Calculated properties

[r²SCAN] Tl₂ZrF₆ (P3̄m1): volume per atom = 17.3 A^3/atom
[PET-OMat-S (machine-learned potential)] Ti₃NbRu (R3m): volume per atom = 16.3 A^3/atom
[PET-OMAD-S (machine-learned potential)] Li₂BaMg₂Ga₂ (R3̄m): lowest zone-center optical phonon frequency (negative if imaginary) = 61.35 cm^-1
[rVV10] Ba₂AsPS₆ (R3): electron band mass = 0.36 mₑ
[optB88-vdW] ZnSiN₂ (R3m): bulk modulus = 168 GPa
[GGA-PBEsol] Nb₄Au₃ (P6/mmm), keeping the Nb₄Cu₃ lattice (remark: doubtful): electronic density of states near the Fermi level (within about 0.2 eV) = 0.705 states/eV per atom
[PET-OMAD-S (machine-learned potential)] Pb2SeTe (Pmmn): formation energy from the elements = -0.44 eV/atom
[rVV10] HfPt₄S₁₀ (C2/m): volume per atom = 20.3 A^3/atom
[GGA-PBEsol] Hf₂GaN (P6₃/mmc), under uniaxial strain of +0.5% in the [11̄00] direction: electronic density of states near the Fermi level (within about 0.2 eV) = 0.296 states/eV per atom, ΔE vs. the undeformed cell = 0.296 meV per atom, σ_uniaxial (tensile > 0) = 1.281 GPa
[r²SCAN] In₂Ga₂S₂TeSe (Pm) (remark: doubtful: it relaxed to a cell whose proportions differ from the given one's by over 8%): volume per atom = 26.8 A^3/atom
[r2SCAN+rVV10] Pb₂Fe₂OS₂F₂ (I4/mmm), under biaxial strain of -1% in the (001) plane (remark: doubtful: the run may have ended in a false, metastable or unconverged electronic or spin state): electronic density of states near the Fermi level (within about 0.2 eV) = 0.223 states/eV per atom, near-EF spin polarization = -99.41 %
[GGA-PBEsol] HfTiNbGe (P4mm): second-order elastic constant C13 = 103.6 GPa, second-order elastic constant C33 = 225.6 GPa, second-order elastic constant C44 = 74.30 GPa, Poisson's ratio νH in the Hill approximation = 0.334, aggregate compressional wave velocity VP = 4.743 km/s, polycrystalline transverse sound velocity = 2.366 km/s
[DFT-LDA] La₂AgF₈ (C2/m): volume per atom = 15.3 A^3/atom
[GGA-PBEsol] Cd₃Se₂Te (P3m1), under biaxial strain of +1.5% in the (0001) plane: lowest zone-center optical phonon frequency (negative if imaginary) = 19.26 cm^-1
[HSE] Sc₂InN₃ (P3̄m1): computed min. direct gap = 3.311 eV
[r²SCAN] Sc₂HfIr₂ (P3̄m1), +2.25% strain along the [112̄0] axis, no transverse cell relaxation: mean NN distance = 2.761 Å, shortest center-to-vertex distance in the Sc coordination polyhedron = 2.792 Å, longest Sc bond length in the first coordination shell = 3.276 Å
[AM05] Rb₅AuI₄ (I4/mmm): volume per atom = 50.4 A^3/atom
[MACE-MPA-0+D3(BJ) (machine-learned potential)] Ag₂Zn₂TeO₆ (C2/m), pressure: 16 GPa (remark: without LO-TO splitting): ω_max(Γ) = 657 cm^-1
[r2SCAN+SOC] Au₂Cu₂In (C2/m): formation energy from the elements = -0.08 eV/atom
[HSE] FeCoSi₄ (I422): bulk modulus = 210 GPa
[HISS] InGa3PSb3 (P3m1): volume per atom = 27.6 A^3/atom
[r2SCAN+rVV10] Ca₂AgAlTe₄ (I4̄2m): formation energy from the elements = -0.94 eV/atom
[PET-OMAD-S (machine-learned potential)] Li3NbO4 (I4/mmm), at 6 GPa: volume per atom = 8.4 A^3/atom [lab value: Li3NbO4 (C2/m) at ambient pressure: volume 9.48 Å³/atom (300 K, diffraction)]
[MACE-MPA-0 (machine-learned potential)] Cu2MgSiSe2Te2 (Fmm2): formation energy from the elements = -0.41 eV/atom
[PET-OMat-S (machine-learned potential)] BaRhCoP₂ (I4̄m2): formation energy from the elements = -0.89 eV/atom
[HSE] CsRbMg₃SiAs₄ (P2): computed bandgap energy = 1.74 eV
[PET-OMAD-S (machine-learned potential)] Zr₃In (P6₃/mmc): VRH shear modulus G = 41.68 GPa, E_VRH = 109.7 GPa, second-order elastic constant C11 = 153.9 GPa, second-order elastic constant C12 = 79.36 GPa, second-order elastic constant C13 = 63.36 GPa, second-order elastic constant C33 = 174.0 GPa
[GGA-PBEsol] Mg2BeZnS4 (R3m): formation energy from the elements = -1.12 eV/atom
[r²SCAN] B4AsP3 (Cm): empirical Vickers hardness estimate = 24.91 GPa, aggregate compressional wave velocity VP = 10.30 km/s, polycrystalline transverse sound velocity = 6.759 km/s, θD^el = 959.2 K
[QSGW] CaMnF₆ (R3̄m): computed bandgap energy = 8.45 eV
[HISS] ScPt₂Zn₃ (P6/mmm): computed bandgap energy = 0.00 eV
[GGA-PBEsol] SrNiF6 (R-3m), at 4 GPa: lowest zone-center optical phonon frequency (negative if imaginary) = -69.00 cm^-1